With MACE-MPA-0 (machine-learned potential), we obtain for tetragonal Cu4Mg5Zn (#123) an E_form of -0.09 eV per atom.

With r2SCAN+rVV10, we obtain for hexagonal Ni2Ti (#194) an E_form of -0.34 eV per atom.

Calculations on Pd3CuGa2 (Ibam) with MACE-MPA-0 (machine-learned potential) yield an E_form of -0.49 eV per atom.

Calculations on monoclinic Te3TiZr (#11) with PBEsol yield an E_form of -0.85 eV per atom.

With PET-MAD-S 1.6 (machine-learned potential), we obtain for Mg4CuSe5 (Immm) an E_form of -1.13 eV per atom.

With PBEsol, we obtain for trigonal C8Si5Ti3 (#156) an E_form of -0.13 eV per atom.

With MS-PBEl, we obtain for hexagonal InPd3 (#194) (remark: doubtful: it includes the strain energy of another functional's geometry) an E_form of -0.44 eV per atom. As measured, InPd3 (I4/mmm) has a formation enthalpy of -212.6 kJ/mol, or -0.5509 eV/atom (powder, 320 K, liquid-tin solution calorimetry).

With optB88-vdW, we obtain for tetragonal Ge2Hf2V (#127) (remark: doubtful: it includes the strain energy of another functional's geometry) an E_form of -0.50 eV per atom.

Calculations on GeSbTe3 (R3m) with rVV10 yield an E_form of -0.07 eV per atom.

With PBEsol, we obtain for Al2Te5 (I4/m) an E_form of -0.29 eV per atom.

With PBEsol, we obtain for orthorhombic BaO3Sr2 (#71) an E_form of -2.72 eV per atom.

With PBEsol, we obtain for rhombohedral Cd3S2Te3Zn2 (#160) an E_form of -0.44 eV per atom.

Calculations on tetragonal Fe3Ir12Mo (#123) with AM05 (remark: not the ground state; doubtful: it includes the strain energy of another functional's geometry) yield an E_form of -0.09 eV per atom.

With r2SCAN+D3(BJ), we obtain for rhombohedral Al2MgSe4 (#166) an E_form of -1.13 eV per atom.

Calculations on NbRu3 (P63/mmc) with r²SCAN yield an E_form of -0.14 eV per atom.

Calculations on trigonal F2O6P2Sn (#147) with SevenNet-l3i5+D3(BJ) (machine-learned potential) yield an E_form of -2.23 eV per atom.